IrRh in P-3m1 by MACE-MPA-0 (machine-learned potential) -> volume per atom 14 Å3/atom
rhombohedral GeSi$_{5}$N$_{8}$ in R-3m, pressurized to 9 GPa by PET-OMAD-S (machine-learned potential) -> volume per atom 8 Å3/atom
rhombohedral indium gallium phosphide In$_{2}$Ga$_{5}$P$_{7}$ in R3m by PBE -> volume per atom 22 Å3/atom
monoclinic SnSSe in C2/m, uniaxial [010] strain of -1% by PET-OMAD-S+D3(BJ) (machine-learned potential) -> volume per atom 22 Å3/atom
LiInC12 in P6/mmm by PET-MAD-S 1.6 (machine-learned potential) -> volume per atom 11 Å3/atom
monoclinic Cs$_{2}$Cu$_{2}$Cl$_{3}$Br$_{3}$ in Cm, uniaxial [010] strain of -0.8% by PBEsol -> volume per atom 28 Å3/atom
Ga4Al2P5As in Cm, -2% biaxial strain in the (001) plane by PET-MAD-S 1.6 (machine-learned potential) -> volume per atom 20 Å3/atom
trigonal Al$_{2}$NP in P3m1, ε$_{biax}$ = -1.5% in the (10-10) plane by optB86b-vdW -> volume per atom 15 Å3/atom
orthorhombic ruthenium cobalt nickel silicide RuCo$_{2}$NiSi$_{8}$ in Cmmm, ε$_{biax}$ = -1% in the (001) plane by PBEsol -> volume per atom 13 Å3/atom
rhombohedral Hg$_{5}$S$_{3}$Te$_{2}$ in R3m by Stillinger-Weber (force field) -> volume per atom 28 Å3/atom
orthorhombic PbTiCSn in Pmm2 by PBE+D3(BJ) -> volume per atom 22 Å3/atom
monoclinic gallium aluminum arsenide GaAlAs$_{2}$ in Cm by PBEsol -> volume per atom 23 Å3/atom
full-Heusler TiCo$_{2}$Sn by PBE -> volume per atom 14 Å3/atom [experiment: volume = 13.96 Å³/atom (diffraction)]
monoclinic Y$_{4}$AsO$_{4}$Cl in P2/m, uniaxial [010] strain of -0.5% by PBE -> volume per atom 17 Å3/atom
cubic Pd-Cd compound PdCd$_{3}$ in Pm-3m by PET-MAD-S 1.6 (machine-learned potential) -> volume per atom 19 Å3/atom
trigonal calcium nickel zinc silicide Ca$_{3}$Ni$_{2}$Zn$_{2}$Si$_{4}$ in P-3m1 by PBE -> volume per atom 20 Å3/atom
monoclinic SnSiO$_{4}$ in P2 by r²SCAN -> volume per atom 17 Å3/atom
rhombohedral In$_{3}$Ga$_{2}$P$_{3}$As$_{2}$ in R3m, pressurized to 4 GPa by r2SCAN+D4 -> volume per atom 23 Å3/atom
NbW3S7Se in P3m1 by PBE+D3(BJ) -> volume per atom 18 Å3/atom
tetragonal barium silver selenide BaAg$_{2}$Se$_{2}$ in I4/mmm by r²SCAN -> volume per atom 25 Å3/atom
monoclinic Si$_{4}$GeC$_{2}$Sn in Pm, ordered, space group Pm, 57% unlike pairs by SevenNet-l3i5 (machine-learned potential) (remark: doubtful: it relaxed to a cell whose proportions differ from the given one's by over 8%) -> volume per atom 17 Å3/atom
rhombohedral Sc$_{2}$O$_{3}$ (scandium oxide) in R-3c, pressurized to 6 GPa by PBEsol -> volume per atom 11 Å3/atom [experiment: Sc2O3 (Ia-3) at ambient pressure: volume = 11.92 Å³/atom (diffraction)]
orthorhombic W-Mo compound W$_{3}$Mo$_{2}$ in Fmmm, ε$_{biax}$ = -1% in the (001) plane by PBEsol -> volume per atom 15 Å3/atom
gallium antimonide-I by PW91 -> volume per atom 30 Å3/atom
cubic Cs$_{2}$PdCl$_{6}$ (cesium hexachloropalladate(IV)) in Fm-3m by PET-MAD-S 1.6+D3(BJ) (machine-learned potential) -> volume per atom 29 Å3/atom
orthorhombic SnGe$_{2}$O$_{6}$ in C222 by PBE -> volume per atom 19 Å3/atom
alpha-quartz silica in P3$_{2}$21, ε$_{biax}$ = -1.2% in the (10-10) plane by rigid-ion Morse (force field) -> volume per atom 12 Å3/atom [experiment: unstrained SiO2 (P3121): volume = 12.58 Å³/atom (diffraction)]
W3MoO12 in P4, -1% uniaxial strain along [001] by PBEsol -> volume per atom 13 Å3/atom
monoclinic In$_{3}$GaN$_{3}$As in Pm, uniaxial [100] strain of -1.2% by PBEsol -> volume per atom 17 Å3/atom
cubic zinc selenide by r²SCAN -> volume per atom 23 Å3/atom [experiment: volume = 22.55 Å³/atom (diffraction)]
WN in Fm-3m by r²SCAN -> volume per atom 10 Å3/atom [experiment: WN (P-6m2): volume = 10.23 Å³/atom (diffraction)]
PdNi3GeSi3 in Pm, -0.75% biaxial strain in the (100) plane by PBEsol -> volume per atom 13 Å3/atom